Formula, Space group, Case, Functional, Result, experimental value
AuOSc3, "Pm-3m, cubic", -, DFT-PBE, D_calc 6.89 g/cm³; energy relative to competing phases -29 meV atom⁻¹; cohesive energy (E_coh) 5.31 eV/atom; DOS(E_F) 0.80 per eV per atom, -
As2BaCd2O8, "R-3, rhombohedral", -, DFT-r2SCAN, calculated electronic band gap 2.68 eV, -
orthorhombic lanthanum tantalate, -, -, DFT-PBE, net magnetic moment μ 0.00 μ_B/atom, -
MnFe3N4, P3m1, -, DFT-r2SCAN, E_f -0.19 eV/atom, -
Al4NiSc2Si3, "P-3m1, trigonal", -, DFT-r2SCAN, E_f -0.44 eV/atom, -
Al4O11V2, "P321, trigonal", -, r²SCAN+U, average volume per atom 11.2 Å³/atom, -
CaSc2ZrN4, I4/mmm, -, DFT-r2SCAN, incompressibility 194 GPa; G-modulus 151 GPa; Young's modulus E 361 GPa, -
AgMnF3, Pm-3m, -, r²SCAN+U, E_f -2.17 eV/atom, -
CuGaO(PO4), C2/m, -, DFT-HSE06, calculated lowest direct bandgap 4.34 eV, -
F6GaY, "Fm-3m, cubic", -, DFT-r2SCAN, average volume per atom 16.7 Å³/atom, -
Cs2HfF6 (cesium hexafluorohafnate), "Fm-3m, cubic", start: r²SCAN, G0W0 from r²SCAN, minimum direct gap from r²SCAN-based G₀W₀ 11.48 eV; lowest direct bandgap relative to the fundamental bandgap (one-shot GW from r2SCAN) 0.00 eV, -
AgF6FeRb2, "Fm-3m, cubic", -, DFT-r2SCAN, E_f -2.57 eV/atom, -
LiTlO, P4/nmm, -, DFT-HSE06, calculated lowest direct bandgap 1.88 eV, -
As4CaCsNi4, "P4/mmm, tetragonal", -, DFT-r2SCAN, average volume per atom 19.7 Å³/atom, -
P5Pa4Th, "I4/m, tetragonal", -, DFT-r2SCAN, E_f -1.50 eV/atom, -
Se3Y4, "Pm-3m, cubic", -, DFT-r2SCAN, E_f -1.65 eV/atom, -
HfO6Ta2V, "P1, triclinic", ISPIN = 1, DFT-PBE, D_calc 8.42 g/cm³; cohesive energy (E_coh) 7.29 eV/atom, -
KMnO2, "C2/m, monoclinic", -, r²SCANh, net magnetic moment μ 0.00 μ_B/atom, -
Sc2InCl5F2, C2/m, -, r²SCAN+rVV10, E_f -2.65 eV/atom, -
Ba2InS4Tl, "Ama2, orthorhombic", -, DFT-HSE06, calculated electronic band gap 2.83 eV, -
F6MoV, "Imma, orthorhombic", -, r²SCAN+U, "maximum local moment m_max 1.76 Bohr magnetons; spontaneous magnetization 0.38 T; lowest energy among non-FM spin configurations, referenced to FM 1 meV per magnetic atom", -
La2PbPd2, "P4/mbm, tetragonal", -, DFT-r2SCAN, G-modulus 28 GPa; Young's modulus E 75 GPa, -
CoRb2S4V, "Fddd, orthorhombic", -, r²SCAN+rVV10, average volume per atom 25.9 Å³/atom, -
KRbTe2, "P-6m2, hexagonal", -, DFT-r2SCAN, E_f -1.02 eV/atom, -
F5PbTl3Xe, "P4/nmm, tetragonal", -, r²SCAN+rVV10, G-modulus 9 GPa; Young's modulus E 22 GPa, -
CrF5NiO, "P1, triclinic", -, r²SCAN+U, average volume per atom 11.5 Å³/atom, -
RbAgScF6, I-4m2, -, a test of r²SCAN+rVV10's magnetic order (no splitting calculated), HSE06 mean altermagnetic band splitting 0.000 eV, -
BaSiO3 (barium metasilicate), "P212121, orthorhombic", -, DFT-HSE06, net magnetic moment μ 0.00 μ_B/atom, -
KNaTe2, "Pmma, orthorhombic", -, r²SCAN+rVV10, average volume per atom 33.0 Å³/atom, -
MgSO4 (magnesium sulfate), "F-43m, cubic", -, DFT-PBE, D_calc 1.64 g/cm³; energy relative to competing phases 24 meV atom⁻¹; cohesive energy (E_coh) 4.74 eV/atom, "MgSO4 (orthorhombic): density 2.908 g/cm³ (calculated from unit cell, X-ray); MgSO4 (phase not stated): cohesive energy 2708.1 kJ/mol (enthalpy of atomisation at 298 K)"
CuLi3O3, "P42/mnm, tetragonal", -, r²SCANh, net magnetic moment μ 0.00 μ_B/atom, -
gamma-F6Na2U, -, -, DFT-r2SCAN, average volume per atom 13.8 Å³/atom, F6Na2U (P3): volume 13.01 Å³/atom (diffraction)